First-principles data

[rev-vdW-DF2] Mo4SeTe7 (P3m1), -0.5% uniaxial strain along [1-100] (remark: doubtful: the k-points may have missed a band edge, or a crossing of bands): mean electron mass = 0.85 electron masses
[r²SCAN] lanthanum scandium hafnium oxide LaScHf₂O₇ (C2), C2 ordered phase, 100% dissimilar pairs: theoretical band gap = 4.69 eV
[GGA-PBE] V-W compound VW (Cmmm), +2% biaxial strain parallel to (001), zero out-of-plane strain: density of states at the Fermi level = 0.944 states/eV per atom, mean Fermi velocity = 4.776 10⁵ m/s, mean in-plane stress, positive in tension = 10.14 GPa
[GGA-PBE] CdHgAsI (R3m), +1.5% biaxial strain in the (11-20) plane: lattice constant a = 4.630 Å, lattice constant c = 23.59 Å, density = 5.939 g/cm³, mean distance to the nearest neighbour = 2.713 Å, shortest distance from I to its first shell of neighbours = 3.077 Å, longest distance from I to its first shell of neighbours = 3.355 Å
[BLYP] ordered ZnS₀.₅Se₀.₂₅Te₀.₂₅ (P3m1) (remark: doubtful: it includes the strain energy of another functional's geometry): energy of formation = -0.68 eV per atom
[WC] ordered Hf₀.₅Zr₀.₅SnO₄ (C2/m) (remark: doubtful: it includes the strain energy of another functional's geometry): energy of formation = -2.68 eV per atom
[GGA-PBEsol] cadmium indium aluminum oxide Cd₃InAlO₆ (R3m): lattice constant a = 3.434 Å, lattice constant c = 45.54 Å, density = 6.159 g/cm³, mean distance to the nearest neighbour = 2.126 Å
[SCAN] calcium bismuth tin oxide CaBi₂SnO₆ (R3̄), -1.5% equibiaxial strain in (0001): theoretical smallest direct gap = 2.869 eV
[GGA-PBE] Hf2VNbSi4 (Pmmm): density of states within about 0.2 eV of the Fermi level = 0.562 states/eV per atom
[PBE+D3(BJ)] ordered AlSe₀.₅S₀.₅ (R3m), at 3 GPa: mean electron mass = 0.41 electron masses
[GGA-PBEsol] Ta-W compound TaW₃ (P2/m): density of states within about 0.2 eV of the Fermi level = 0.350 states/eV per atom, mean Fermi velocity = 7.523 10⁵ m/s
[MACE-MPA-0 (machine-learned potential)] CMnOSi (Cm), +1.5% biaxial strain parallel to (001), zero out-of-plane strain: energy relative to the unstrained cell = 5.625 meV/atom, mean in-plane stress, positive in tension = 4.840 GPa
[GGA-PBE] zinc-blende HgSe (F-43m): volume = 30.7 Å³ per atom [measured: volume 28.07 Å³/atom (diffraction)]
[GLLB-SC] Ag5PS4Cl2 (Amm2), -1.6% biaxial strain in the (010) plane (remark: doubtful): hole mass (harmonic mean over directions) = 1.383 m_e
[rSCAN] Ni (I4/mmm): net moment = 0.00 μB per atom [measured: Ni (fcc, Fm-3m): saturation moment per atom 0.6 μB]
[PET-MAD-S 1.6 (machine-learned potential)] ordered Mg₀.₅Cd₀.₅Se₀.₂₅Te₀.₇₅ (Amm2): shear modulus (Hill average) = 12.96 GPa, Young's modulus (Hill average) = 34.99 GPa
[GGA-PBE] ordered Hf₀.₅Ti₀.₅SiC₂ (P3m1), +1.5% equibiaxial strain in (0001): volume = 12.9 Å³ per atom
[SevenNet-0 (machine-learned potential)] gold germanide AuGe₂ (Fm3̄m): volume = 21.4 Å³ per atom
[LDA] Ge₂N₄Si (P2₁/m), +1% equibiaxial strain in (001): mean electron mass = 0.35 electron masses
[GGA-PBEsol] SnGe5 (Imm2): longest distance from Ge to its first shell of neighbours = 2.641 Å
[optB88-vdW] AlAsB₃N₃ (Pmm2) (remark: doubtful): hole mass (harmonic mean over directions) = 0.406 m_e
[PET-OMAD-S (machine-learned potential)] AgFSSr (P4/nmm): volume = 18.1 Å³ per atom
[PET-OMat-S (machine-learned potential)] GaSnTe2 (P4/mmm) (remark: without LO-TO splitting): top optical phonon = 82 cm⁻¹
[GGA-PBE] zirconium molybdenum nickel silicide ZrMoNiSi₂ (I4̄m2): energy of formation = -0.49 eV per atom
[SevenNet-l3i5 (machine-learned potential)] ordered Ba₀.₅Sr₀.₅ZrO₃ (Cmmm): energy relative to the Amm2 structure = -3.50 meV/atom
[MACE-MPA-0 (machine-learned potential)] B6NP3Sb2 (P3m1): energy of formation = 0.16 eV per atom
[SevenNet-l3i5 (machine-learned potential)] chromium fluoride CrF₃ (R3̄c), +3.6% equibiaxial strain in (0001): energy relative to the unstrained cell = 4.025 meV/atom, mean in-plane stress, positive in tension = 1.467 GPa
[HSEsol] scandium yttrium aluminum nitride ScYAl₂N₄ (P4/mmm): theoretical band gap = 1.55 eV
[PBE+U] barium thulium cobalt oxide BaTmCo₄O₇ (Cc) (remark: 4f levels left out): theoretical gap between filled and empty bands at the mesh's k-points, which can be wider than the band gap (0 if under 0.1 eV) = 0.80 eV
[GGA-PBE] GaSb₃Se₂Te₄, 2D form: ionization potential = 4.89 eV
[PET-OMat-S (machine-learned potential)] Fe-Pt-Ni compound Fe₂Pt₃Ni₃ (P4mm): bulk modulus = 138 GPa
[LDA] Fe-Pd compound FePd (R3̄m), -1% equibiaxial strain in (0001): theoretical band gap = 0.00 eV